AuBrCl2 [#12] / rev-vdW-DF2 / volume per atom 28 A^3/atom
NaSr2Ni3N3 [#47] / r2SCAN+rVV10 / volume per atom 16 A^3/atom
Cs3Sn2Br9 [#156] / r2SCAN+rVV10 / volume per atom 36 A^3/atom
SrRuB [#129] / r2SCAN+rVV10 / volume per atom 24 A^3/atom
K2SbF5 [Cmcm] / r2SCAN+rVV10 / volume per atom 16 A^3/atom; vs expt.: volume 17.31 Å³/atom (diffraction)
Li2NiSn [F-43m] / r²SCAN / volume per atom 14 A^3/atom
Li2PbBi [#225] / r2SCAN+rVV10 / volume per atom 23 A^3/atom
LiPdH [P213] / r²SCAN / volume per atom 10 A^3/atom
BaGaSbO [#31], no spin / r²SCAN / volume per atom 26 A^3/atom
MnFeCoSi [F-43m] / r²SCAN / volume per atom 11 A^3/atom
BaPd2Sn2 [#129] / GGA-PBEsol / volume per atom 24 A^3/atom
LiGaO2 [I-42d] / r²SCAN / volume per atom 11 A^3/atom; vs expt.: LiGaO2 (Pna21): volume 10.75 Å³/atom (diffraction)
CaPtAl [#62] / r²SCAN / volume per atom 20 A^3/atom; vs expt.: volume 19.82 Å³/atom (293 K, diffraction)
MgNiF4 [#65] / r2SCAN+U / volume per atom 11 A^3/atom
YRhH [#123] / r²SCAN / volume per atom 14 A^3/atom
LiPd2PtH2 [Pmm2] / r²SCAN / volume per atom 10 A^3/atom
Ta4Cu3 [#191], no spin / r²SCAN / volume per atom 15 A^3/atom
CsPd3B [#191] / r²SCAN / volume per atom 22 A^3/atom
Li4Sr3Bi4 [Immm] / r2SCAN+rVV10 / volume per atom 27 A^3/atom
CsSbAsF7 [#8] / r²SCAN / volume per atom 20 A^3/atom
Cs2MgGeSe4 [#121] / r2SCAN+rVV10 / volume per atom 31 A^3/atom
TlFeF4 [#123] / r²SCAN / volume per atom 16 A^3/atom
Li4UO5 [#87] / r2SCAN+rVV10 / volume per atom 10 A^3/atom
Zr6CoAl2 [#189] / GGA-PBEsol / volume per atom 20 A^3/atom